Simulation summary

compound; symmetry; system; measured; functional; formation energy [eV per atom]
KHfF5; #64; -; -; r2SCAN; -3.8
BiGaO3; #99; -; -; r2SCAN; -1.7
InHI2; #71; -; -; r2SCAN; -0.3
Ti2CN; #166; -; -; PBEsol; -1.4
LiCrO2; Fd-3m; -; -; r2SCAN+U; -2.4
Na5As2H; #99; -; -; r2SCAN; -0.5
cubic PbMoO3; -; -; -; r2SCAN; -1.7
H2B2P2O9; C2; -; -; r2SCAN; -2.2
PdPtTe4; #10; -; -; r2SCAN+rVV10; -0.4
Cs2HgS2; #72; -; -; r2SCAN+rVV10; -1.0
MgV5H6; #12; -; -; r2SCAN; -0.2
NdTaO4 (neodymium tantalate); #4; spin-paired calculation; -; r2SCAN; -3.5
Cs2AgYCl6; #225; -; -; PBEsol; -1.9
CClOF3; #8; -; -; rev-vdW-DF2; -1.3
K2S2 (potassium disulfide); #71; -; K2S2 (P-62m): formation enthalpy = -432 kJ/mol (powder, 298.15 K, National Bureau of Standards selected value from evaluated thermochemical measurements); r2SCAN+rVV10; -1.1
Rb2HgF4; #227; -; -; r2SCAN; -2.3